First-principles data

Formula & Symmetry & observed & Functional & Remark & Bulk modulus [GPa] \\
\hline
Ti3NbB4 & Cm & - & DFT-HSE06 & - & 242 \\
TiNb3C2P2 & #156 & - & DFT-PBEsol & - & 232 \\
Pt9Al2In & #164 & - & DFT-r2SCAN & - & 238 \\
Ir2CuZn5 & #139 & - & DFT-PBEsol & - & 179 \\
AgInGa2 & #25 & - & DFT-PBEsol & - & 64 \\
Ni3PdSi8 & #221 & - & PET-OMat-S (machine-learned potential) & - & 138 \\
In2B3As2Sb3 & #44 & - & PET-MAD-S 1.6 (machine-learned potential) & - & 73 \\
YB2C2 & I4/mcm & YB2C2 (P4/mbm): bulk modulus 116 GPa (polycrystal) & DFT-PBEsol & - & 185 \\
Sr2YFeO6 & #225 & - & DFT-PBEsol & not the ground state & 154 \\
MgPt2Al & P4/mmm & - & DFT-r2SCAN & - & 176 \\
TiTa2C2 & Immm & - & DFT-HSE06 & - & 234 \\
SrZrF6 & Fm-3m & - & DFT-PBEsol & - & 51 \\
La6LuScO2 & Fm-3m & - & DFT-PBEsol & - & 61 \\
ScAlSi & #63 & - & PET-OMat-S (machine-learned potential) & - & 95 \\
HgZn4Se3Te2 & #44 & - & Stillinger-Weber (force field) & - & 67 \\
Mg2RhAl3 & #194 & - & PET-OMat-S (machine-learned potential) & - & 93 \\
BaZnOTe & P3m1 & - & DFT-PBEsol & - & 48 \\
Ga4BSb5 & R3m & - & SevenNet-0 (machine-learned potential) & - & 45 \\
ZrAu4 & I4/m & - & DFT-PBEsol & - & 172 \\
SrZrSb & #139 & - & MACE-MPA-0 (machine-learned potential) & - & 45 \\
ZrTaZn & #74 & - & DFT-PBEsol & - & 136 \\
AgAlSiO4 & #82 & - & DFT-PBEsol & - & 87 \\
MoAlO4 & #65 & - & DFT-HSE06 & - & 260 \\
CoPd2Ni3As3 & #38 & - & PET-OMat-S (machine-learned potential) & - & 155 \\